| Formula | Space group | Case | Method | Remark | Result | lab value |
|---|---|---|---|---|---|---|
| Ba3Zr2HfO9 | P-3m1 | - | GGA-PBE | - | mass per unit volume 6.771 g/cc; average nearest-neighbour interatomic distance 2.279 Å; lattice parameter a 5.963 Å; c-axis lattice parameter 7.303 Å; mean distance d$_{avg}$ of the 6 nearest atoms from the Hf site 2.096 Å | - |
| NiSi$_{2}$ | I4/mmm, #139 | - | GFN1-xTB (tight binding) | doubtful: it relaxed to a cell whose proportions differ from the given one's by over 8% | mean atomic volume 15.3 Å^3/atom | NiSi2 (Fm-3m): volume = 13.17 Å³/atom (diffraction) |
| Ga2Cu | P4/mmm | - | AM05 | - | density of electronic states g(E) within roughly 0.2 eV on either side of the Fermi level 0.353 states/eV per atom; ⟨v$_{F}$⟩ 10.62 10⁵ m/s | - |
| TiSiC$_{2}$ | P3m1, #156 | - | GGA-PBEsol | - | effective mass of electrons 0.87 m₀ | - |
| EuPtAlGa$_{2}$ | Imm2, #44 | - | MACE-MPA-0 (machine-learned potential) | - | E$_{form}$ -0.77 eV per atom | - |
| HfZr$_{3}$Nb$_{2}$N$_{6}$ | P3m1, #156 | +1% equibiaxial strain in (0001), other strain components zero | PET-OMat-S (machine-learned potential) | - | elastic strain energy 4.031 meV/atom; average in-plane normal stress (+ tensile, − compressive) 5.397 GPa | - |
| YBi$_{2}$O$_{4}$Cl | P4/mmm, #123 | uniaxial [001] strain of +0.75% | GGA-PBEsol | - | mean atomic volume 16.6 Å^3/atom | unstrained YBi2O4Cl (P4/mmm): volume = 16.46 Å³/atom (diffraction) |
| Mg$_{4}$ZnSe$_{5}$ | I4/m, #87 | - | MACE-MPA-0 (machine-learned potential) | - | C44 41.82 GPa; Poisson's ratio (Voigt–Reuss–Hill average) 0.238; longitudinal sound speed in the polycrystalline material 5.095 km s⁻¹; transverse elastic wave velocity in the polycrystal 2.986 km s⁻¹; Debye temperature Θ$_{D}$ from the average sound velocity 359.8 K | - |
| SnSi2O6 | C2 | - | HSE | - | calculated lowest direct bandgap 5.426 eV | - |
| CuAu-ordered GaAlN2 | P-4m2 | - | HSE06@PBE | - | calculated VBM–CBM gap 3.95 eV | - |
| Na2CuP | Cmcm | - | GGA-PBEsol | - | distance from sodium to the furthest atom in its first coordination sphere 3.258 Å | - |
| InGaN$_{2}$ | P-4m2, #115 | shear strain of +1.8% between the [110] and [001] directions | GW (G0W0 from PBE) | - | calculated VBM–CBM gap 0.89 eV | In0.5Ga0.5N (alloy, wurtzite, P63mc): band gap = 1.75 eV (film, 295 K, optical absorption) |
| LuYO3 | P3m1 | +1% uniaxial strain along [11-20] | GGA-PBE | - | elastic strain energy 0.274 meV/atom; axial stress under uniaxial loading (tensile positive) 0.644 GPa | - |
| InGaAlP3 | Cm | - | GGA-PBE | - | E$_{form}$ -0.42 eV per atom | - |
| LuTiSi | P4/nmm, #129 | - | PBEsol+U | - | calculated VBM–CBM gap 0.00 eV | - |
| AlB$_{7}$P$_{8}$ | P-6m2, #187 | - | vdW-DF-cx | doubtful: it includes the strain energy of another functional's geometry | E$_{form}$ 0.17 eV per atom | - |
| ZrSSe | - | 2D slab | LDA | doubtful | conduction band minimum below the vacuum level 5.46 eV | - |
| Ni2NBr | P-6m2 | - | GGA-PBE | - | net magnetic moment μ 0.00 μ_B/atom | - |
| GaSe | - | sheet, +1% biaxial strain in its plane | LDA | - | elastic strain energy 1.846 meV/atom; average in-plane stress σ$_{2D}$ (+ tensile, − compressive) 0.977 N/m | - |
| In$_{2}$Ga$_{2}$S$_{3}$Te | - | 2D slab | HSE | - | calculated lowest direct bandgap 1.951 eV | - |
| MgZnSn$_{2}$O$_{6}$ | R3, #146 | - | GGA-PBEsol | - | calculated VBM–CBM gap 1.92 eV | - |
| CrMnB$_{8}$ | C2/m, #12 | - | MACE-MPA-0 (machine-learned potential) | without LO-TO splitting | ω$_{max}$(Γ) 877 cm⁻¹ | - |
| La$_{2}$TiBiO$_{6}$ | P4/mmm, #123 | - | PET-OMat-S (machine-learned potential) | without LO-TO splitting | ω$_{max}$(Γ) 683 cm⁻¹ | - |
| Cd$_{3}$ZnSe$_{4}$ | Pc, #7 | - | LDA | - | calculated VBM–CBM gap 0.41 eV | - |